Calculations on LiCoTaSe4 in R3m with r²SCAN yield a ΔE vs. competing phases of 55 meV atom⁻¹ and a DOS at EF of 0.45 per eV per atom.
Calculations on AuScSb2 in P-3m1 (element: Au) with r²SCAN yield an average Au 4f7/2 screening shift of -0.23 eV.
With r²SCAN+rVV10, we obtain for SnBrCl in Pnma a highest zone-centre vibrational wavenumber excluding the longitudinal-optical (LO) shift of 222 1/cm, a dominant Raman peak position (120–400 cm⁻¹ window) of 204 1/cm, a differential Raman cross-section per unit volume of the most intense peak between 120 and 400 cm⁻¹ of 705.1 10⁻⁹ per cm and steradian, a differential Raman cross-section per unit volume summed over all non-LO lines between 120 and 400 cm⁻¹ of 2024.7 10⁻⁹ per cm and steradian and an integrated intensity of the strongest Raman peak between 120 and 400 cm⁻¹ relative to the whole spectrum of 16 %.
Calculations on PbCa3N in Pnma with r²SCAN yield a calculated E_gap of 0.00 eV. As measured, PbCa3N (Pm-3m) has a band gap of 0 eV (metallic, no gap).
Calculations on Pd2Mg3Ba in P6/mmm with GGA-PBEsol yield a magnetic moment of 0.00 Bohr magnetons per atom.
Calculations on Tl3BH4Cl2 in P3m1 with r²SCAN yield an optical dielectric constant calculated with r2SCAN of 3.98.
With PBEsol with the coupling to phonons, we obtain for La3CaP2Se2 in R-3m a Sommerfeld constant γ of 3.97 mJ/(mol K²).
Calculations on kawazulite (Bi2Te2Se) with r²SCAN with spin-orbit coupling yield an E_inv (r2SCAN, negative for inverted bands) of -0.37 eV.
With G0W0 with spin-orbit coupling, we obtain for CsIO3 in Pmn2_1 a calculated E_gap of 5.09 eV. Experiment gives CsIO3 (R3m) a band gap of 4.2 eV (powder).
Calculations on Ba2TiSi2O8 in P4bm with at 0 K, r²SCAN yield a max. clamped EO coefficient rij of 4.83 pm/V, a highest ratio of constant-strain n³r to relative permittivity along the field of 2.08 pm/V and a clamped n³r along the optimal direction of 27.0 pm/V.
Calculations on La6AuCd in P4/mmm with the learned potential PET-MAD, at its own relaxed structure and not DFT's yield a MLIP-relaxed volume of 31.74 A^3/atom, a ML-potential energy of formation for structures optimised with the same potential of -0.275 eV per atom and a ΔE_MLIP vs. competing phases (all phases MLIP-relaxed) of 76 meV atom⁻¹.
With HSE, we obtain for LaSbTe in P4/nmm a calculated E_gap of 0.00 eV.
Calculations on N2O4Cl2F4 in P1 with r²SCAN+D4 yield a magnetic moment of 0.00 Bohr magnetons per atom.
With PBE0, we obtain for GaRbGe2O6 in Fdd2 an Eg (PBE0) of 5.85 eV.
With r²SCAN, we obtain for Mg2RhIn2 in I4/mmm an E_form of -0.28 eV per atom.
With r²SCAN, we obtain for Hg4Mg6Sr5P10 in C2/m an electron density-of-states effective mass of 1.02 m_e, a m*e along the lightest axis of 0.33 m_e, a maximum directional electron effective mass of 1.06 m_e, an energy separation to the next conduction band at the CBM of 0.47 eV, a hole density-of-states effective mass of 0.84 m_e and an effective hole mass mh* along the direction of smallest mass of 0.38 m_e.